KSmPdO3 (C2/m): theory against experiment

Volume
- expt.: 15.23 Å³/atom (294 K, diffraction)
- calculated, r2SCAN: 15.27 Å³/atom
- calculated, PBE: 15.84 Å³/atom
- calculated, HSE06: 15.34 Å³/atom
- calculated, MACE-MPA-0+D3(BJ) (machine-learned potential): 15.39 Å³/atom
- calculated, PBEsol: 15.01 Å³/atom